Calculated properties

MACE-MPA-0 (machine-learned potential) gives In2AlP2As (P3m1) a bulk modulus B of 68 GPa. PW91 predicts that NaCl-type cadmium selenide has a bulk modulus B of 63 GPa. As measured, CdSe (Fm-3m) has a bulk modulus of 74 GPa (6-coordinate, high-pressure phase). MACE-MPA-0 (machine-learned potential) gives tetragonal Mn₃Fe₃Ga₂C₂ (P-4m2) a bulk modulus B of 152 GPa. SevenNet-0 (machine-learned potential) predicts that monoclinic SnGeSi₂O₈ (C2) has a bulk modulus B of 18 GPa. SevenNet-l3i5 (machine-learned potential) gives Sr2HfNbO6 (P4/mmm) a bulk modulus B of 165 GPa. MACE-MPA-0 (machine-learned potential) gives LiCoAl2 (Fm-3m) a bulk modulus B of 105 GPa. MACE-MPA-0 (machine-learned potential) predicts that orthorhombic Pb₂AlNbO₆ (Amm2) has a bulk modulus B of 110 GPa. PET-OMat-S (machine-learned potential) gives cubic IrBi₃ (Im-3) a bulk modulus B of 76 GPa. DFT-PBE gives rock salt tin(II) sulfide a bulk modulus B of 54 GPa. Measurements on SnS (gamma) find a bulk modulus of 86 GPa. SCAN predicts that B2 CuPd (Pm-3m) has a bulk modulus B of 181 GPa. DFT-PBE predicts that CsCl-type PdMg (Pm-3m) has a bulk modulus B of 90 GPa. PET-OMAD-S+D3(BJ) (machine-learned potential) gives trigonal Mg₂CdZnSe₄ (P3m1) a bulk modulus B of 55 GPa. r2SCAN+SOC predicts that cubic NbZn₂ (Fd-3m) has a bulk modulus B of 156 GPa. PET-OMat-S (machine-learned potential) gives Ba2LaNbO6 (Fm-3m) a bulk modulus B of 120 GPa. PET-MAD-S 1.6 (machine-learned potential) gives In2GaSb3 (Imm2) a bulk modulus B of 44 GPa. PET-OMat-S (machine-learned potential) gives cubic PtLi₄ (Im-3m) a bulk modulus B of 33 GPa. DFT-r2SCAN predicts that α-CsPbI3 (Pm-3m) has a bulk modulus B of 17 GPa. In the lab, CsPbI3 (Pnma) shows a bulk modulus of 14 GPa (powder, synchrotron XRD in a diamond anvil cell). PET-MAD-S 1.6 (machine-learned potential) gives orthorhombic TaVN₂ (Pmm2) a bulk modulus B of 294 GPa. DFT-PBEsol predicts that trigonal ordered Sc₀.₅Ga₀.₅N (P3m1) (under 5 GPa pressure) has a bulk modulus B of 175 GPa. PET-OMAD-S (machine-learned potential) predicts that tetragonal SrMgSi (P4/nmm) has a bulk modulus B of 42 GPa. DFT-PBEsol predicts that rhombohedral LiCu₃O₂ (R-3m) has a bulk modulus B of 96 GPa. PET-OMat-S (machine-learned potential) gives TiCoCuAl (P4mm) a bulk modulus B of 137 GPa. PET-OMat-S (machine-learned potential) gives tetragonal CrHfN₂ (P4/mmm) a bulk modulus B of 219 GPa. DFT-r2SCAN predicts that hexagonal ordered Sn₀.₅Ge₀.₅ (P6₃/mmc) has a bulk modulus B of 57 GPa. PET-OMat-S (machine-learned potential) gives monoclinic ordered MoSi₀.₅Ge₁.₅ (Pm) a bulk modulus B of 153 GPa. DFT-PBE predicts that tetragonal MoSiC₂ (P-4m2) has a bulk modulus B of 205 GPa. PET-OMAD-S (machine-learned potential) gives monoclinic Zr₃GeSi₂N₈ (Pm) a bulk modulus B of 104 GPa. SevenNet-l3i5 (machine-learned potential) gives orthorhombic W₂GeSiO₈ (Cmm2) a bulk modulus B of 227 GPa. MACE-MPA-0 (machine-learned potential) gives tetragonal RuCu₂Co₂ (I4/mmm) a bulk modulus B of 186 GPa. PBE+D3(BJ) gives rhombohedral ordered La₂S₁.₅Te₁.₅ (R3m) a bulk modulus B of 31 GPa. MACE-MPA-0 (machine-learned potential) predicts that rhombohedral ScLa₂InO₆ (R3) has a bulk modulus B of 98 GPa. EAM (force field) gives tetragonal Fe₆PdNi (P4/mmm) (remark: doubtful: it relaxed to a cell whose proportions differ from the given one's by over 8%) a bulk modulus B of 171 GPa.